Computed values

- γ-GaSe, atomically thin sheet, thickness of 2 layers: HSE06@PBE theoretical minimum direct energy gap 2.385 eV [measured: GaSe (R3m): band gap = 3.0 eV (film, doped, 2 layers, 77 K, Scanning tunnelling spectroscopy)]